r2SCAN+D4 run on cubic Ba₂ZnWO₆ [Fm3̄m] finished: static permittivity = 30.5; vs measured: static permittivity 29.1 (ceramic, at 6.8 GHz, sintered at 1330 C)
vdW-DF-cx run on hexagonal La₂O₂S finished: computed least direct gap = 3.16 eV
RPBE run on perovskite KMgF₃ finished: computed band gap = 6.84 eV
DFT-HSE06 run on orthorhombic I [Cmce] finished: lattice constant a = 8.326 Å, lattice constant b = 4.746 Å, lattice constant c = 9.833 Å; vs measured: a = 7.265, c = 9.791 Å (on the paper's own axes)
HSE06+D3 run on monoclinic Ca₄GdO(BO₃)₃ [Cm] finished: volume = 12.2 Å³/atom; vs measured: volume 12.49 Å³/atom (diffraction)
AM05 run on alpha-Sb₂Te₃ finished: lattice constant a = 4.265 Å, lattice constant c = 32.037 Å; vs measured: a = 4.25, c = 30.48 Å (hexagonal)
DFT-r2SCAN run on trigonal MnBr₂ [P3̄m1] finished: spin moment of Mn = 4.51 μB; vs measured: ordered moment 5 μB (trigonal, for Mn, 1.35 K)
vdW-DF3-opt2 run on monoclinic CrP₄ [C2/c] finished: lattice constant a = 5.190 Å, lattice constant b = 10.720 Å, lattice constant c = 5.688 Å, cell angle β = 110.30 degrees; vs measured: a = 5.191, b = 10.76, c = 5.771 Å (on the paper's own axes)
rev-vdW-DF2 run on gamma-CuI [F4̄3m] (remark: without LO-TO splitting) finished: top optical phonon = 130 cm-1; vs measured: highest zone-centre phonon 133 cm⁻¹ (single crystal, 80 K, Raman)
MS2 run on tetragonal YCrO₄ [I4₁/amd] finished: net moment = 0.17 μB/atom
DFT-HSE06 run on zincblende AlAs [F4̄3m] finished: volume = 22.9 Å³/atom; vs measured: volume 22.67 Å³/atom (diffraction)
BLYP run on WB4 [P63/mmc] finished: elastic constant C33 = 904 GPa, elastic constant C44 = 114 GPa, elastic constant C66 = 202 GPa